DFT results

ordered GeSe0.75S0.25 (R3m) by HSE06 hybrid DFT -> calculated VBM–CBM gap 0.45 eV [lab value: GeSe0.75S0.25 (alloy, Pnma): band gap = 1.27 eV (nanostructure, diffuse reflectance)]